Simulation summary

calcium-ferrite-type CaGa2O4 | SevenNet-0 (machine-learned potential) | average volume per atom 10.7 Å3/atom [measured: CaGa2O4 (P21/c): volume 13.29 Å³/atom (diffraction)]
orthorhombic MnFe2Si3 (space group #65) | DFT (PBEsol) | average volume per atom 12.9 Å3/atom
monoclinic Mg4HfGeO8 (space group #12) | SevenNet-l3i5 (machine-learned potential) | average volume per atom 11.4 Å3/atom
monoclinic AlSc2InN4 (space group #10) | MACE-MPA-0 (machine-learned potential) | average volume per atom 11.0 Å3/atom
orthorhombic Mn3FeCo2Ni6 (space group #25), biaxially strained by -1% in the (001) plane | DFT (PBEsol) | average volume per atom 10.6 Å3/atom
rhombohedral YCuF6 (space group #166) | SevenNet-0 (machine-learned potential) | average volume per atom 11.2 Å3/atom
AgNbO3 (space group R-3) | r2SCAN meta-GGA | average volume per atom 13.5 Å3/atom [measured: AgNbO3 (Pbcm): volume 12.15 Å³/atom (292 K, diffraction)]
AgCu4NiSn2 (space group Pm), -1% biaxial strain in the (010) plane | r2SCAN meta-GGA | average volume per atom 14.5 Å3/atom